Task: estimate the G0W0 from HSE06 result for cubic K2PdH6 (Fm-3m, no. 225) (start: HSE06).
Answer: min. Eg^dir (G0W0, HSE06 start) 6.43 eV and smallest vertical gap relative to the band gap Eg, both from HSE06-based G₀W₀ 0.16 eV

Task: estimate the r²SCAN result for monoclinic CuWO3F2 (P2_1/m, no. 11).
Answer: maximum local magnetic moment 0.74 Bohr magnetons, net magnetization 0.00 T and energy of the lowest non-ferromagnetic order relative to the ferromagnetic state -1 meV per magnetic atom

Task: estimate the r²SCAN result for KGdSiS4 (P21).
Answer: ρ 3.33 g cm⁻³, energy above the lowest-energy combination of other phases -45 meV atom⁻¹ and cohesive energy per atom 4.69 eV/atom

Task: estimate the r²SCAN result for tetragonal RuO(PO4) (P4/n, no. 85).
Answer: calculated band-gap energy 0.86 eV

Q: What does r²SCAN give for Lu2Ru3Si (R-3m)?
A: The average volume per atom is 16.8 Å3/atom.

In the lab, Zr3Rh (amorphous) shows a density of 7.53 g/cm³ (melt-spun metallic glass, nominal composition).
Q: What does r²SCAN give for orthorhombic Zr3Rh (Cmcm, no. 63)?
A: The ρ is 7.49 g cm⁻³, the cohesive energy per atom is 6.07 eV/atom and the DOS(EF) is 0.978 per eV per atom.

As measured, Al2O3 (R-3c) has a band gap of 8.8 eV (α (sapphire)).
Q: What does HSE06 give for corundum (Al2O3)?
A: The calculated band-gap energy is 8.14 eV.

When BaFeO2.5 (monoclinic vacancy-ordered perovskite, P21/c) is measured, the ordered moment is 3.8 μB (for Fe, 300 K, neutron powder diffraction).
Q: What does r2SCAN+U give for orthorhombic Ba2Fe2O5 (Ama2, no. 40)?
A: The maximum local magnetic moment is 3.72 Bohr magnetons, the net magnetization is 0.00 T and the energy of the lowest non-ferromagnetic order relative to the ferromagnetic state is -200.8 meV per magnetic atom.